PBEsol predicts that corundum-type Mg4Ta2O9 (pressurized to 6 GPa) has a volume of 10 Å³ per atom. Measurements on Mg4Ta2O9 (P-3c1) at ambient pressure find a volume of 10.82 Å³/atom (diffraction). HLE17 predicts that CO2 [#205] (uniaxial [110] strain of -1.5%) (remark: doubtful) has a hole mass (harmonic mean over directions) of 6.679 m_e. PBEsol predicts that UNiGa5 [#123] (remark: not the ground state; without LO-TO splitting) has a highest zone-center phonon of 247 cm⁻¹. MS-PBEl predicts that PtCuAl2 [Imm2] has a formation energy of -0.5 eV per atom. r2SCAN gives KMn4As3 [#123] a formation energy of -0.4 eV per atom. r2SCAN+D3(BJ) predicts that Ge3SSe5 [#157] (using the Pt3SSe5 cell parameters) has a bulk modulus of 60 GPa. PET-OMAD-S (machine-learned potential) gives Ir5Ag [#123] a formation energy of 0.1 eV per atom. TM predicts that Al2SSe2 [#109] (pressurized to 1 GPa) has an electron effective mass of 0.39 electron masses. PBEsol gives NaZnF3 [#161] a computed smallest direct gap of 3.686 eV. HSE06 predicts that Cd2Hg5S4Se3 [#160] has a computed smallest direct gap of 0.370 eV. HSE12s gives FePt3Cu2 [#123] a density of states within about 0.2 eV of the Fermi level of 0.155 states/eV per atom, a spin polarisation near the Fermi level of 6.44 % and a largest spin moment on one atom of 3.933 μB. PBEsol predicts that Co2CuIn2 [I4/mmm] (+1.2% uniaxial strain along [100]) has a density of states within about 0.2 eV of the Fermi level of 0.873 states/eV per atom, a spin polarisation near the Fermi level of -63.23 %, a largest spin moment on one atom of 1.493 μB, an energy relative to the unstrained cell of 0.254 meV/atom and a uniaxial stress, positive in tension of 0.334 GPa. PBEsol predicts that NbW6Mo [P4/mmm] has a volume of 16 Å³ per atom. PBEsol+DMFT predicts that Cr2Se3 [#163] ((0001) plane strained biaxially by +3%) has a largest lasting moment of a d shell in the paramagnet of 3.300 μB and a largest instantaneous moment of a d shell of 3.525 μB. PBEsol predicts that MnZn2Al6 [P-62c] has a magnetic moment of 0.0 μB per atom. r2SCAN gives TiNi4Al5 [#123] ((001) plane strained biaxially by -2%) a computed band gap of 0.0 eV. PBEsol+D3(BJ) gives KNaTl2Cl8 [I-4] (-3% uniaxial strain along [100], other dimensions held) an electron effective mass of 0.52 electron masses. TASK gives Sr2HgGe [#225] (remark: doubtful) an extinction coefficient at 589 nm of 3.873 and an extinction coefficient at 193 nm of 1.622. HSE06+BSE gives LuInCl6 [#15] (remark: doubtful) a binding energy of the lowest direct exciton of 1.271 eV, an energy of the lowest bright exciton of 4.308 eV and a refractive index at 589 nm with excitons of 1.900. LDA gives MnPd2In [#225] ((001) plane strained biaxially by +1%) a magnetic moment of 1.0 μB per atom. r2SCAN gives Ga2Sn4BiAs [Aem2] a density of states within about 0.4 eV of the Fermi level of 0.121 states/eV per atom, a shear modulus (Hill average) of 22.96 GPa, a Young's modulus (Hill average) of 58.87 GPa, a highest zone-centre vibration of the computed cell of 228.1 cm⁻¹, an energy relative to the I-4 order of 11.10 meV/atom and a Poisson's ratio (Hill average) of 0.282. LAK predicts that CdMoIr2 [#123] has a computed band gap of 0.0 eV. r2SCAN+D3(BJ) gives NaAs3O4I2 [#38] a hole mass (harmonic mean over directions) of 0.557 m_e. LAK gives C2H6O2S [#63] (remark: doubtful: it includes the strain energy of another functional's geometry) a formation energy of -0.6 eV per atom. Experiment gives it a formation enthalpy of -449.8 kJ/mol (quoted from NIST WebBook). r2SCAN gives Mg5PbSSe5 [R3] a volume of 27 Å³ per atom. MACE-MPA-0 (machine-learned potential) gives CaPdGe [#14] (remark: without LO-TO splitting) a highest zone-center phonon of 219 cm⁻¹. WC gives CoCuBi [#216] (remark: doubtful: the cell is unstable against strain in DFT) an elastic constant C11 of 64.78 GPa, an elastic constant C12 of 93.86 GPa and an elastic constant C44 of -20.08 GPa. MACE-MPA-0 (machine-learned potential) predicts that La4PbAsTe2 [P2/m] has a shear modulus (Hill average) of 28.25 GPa, a Young's modulus (Hill average) of 71.19 GPa, a Poisson's ratio (Hill average) of 0.260, a longitudinal speed of sound in a polycrystal of 3.603 km/s, a transverse speed of sound in a polycrystal of 2.052 km/s and an elastic Debye temperature of 210.0 K. HSE06 predicts that WSn2S4Se2 [C2/m] (remark: doubtful: it includes the strain energy of another functional's geometry) has a formation energy of -0.3 eV per atom. PET-OMat-S (machine-learned potential) gives HfTaW2C4 [#12] (+1.6% (001) biaxial strain, out-of-plane dimension fixed) an energy relative to the unstrained cell of 13.08 meV/atom and a mean in-plane stress, positive in tension of 11.42 GPa. PET-OMat-S (machine-learned potential) predicts that Ca4Ni4AlCd [#47] has a volume of 20 Å³ per atom. r2SCAN predicts that Zn3Hg2S4Te [#44] ((001) plane strained biaxially by +1.6%) has a longest distance from Te to its first shell of neighbours of 2.787 Å and a strain normal to the (001) plane of -2.131 %.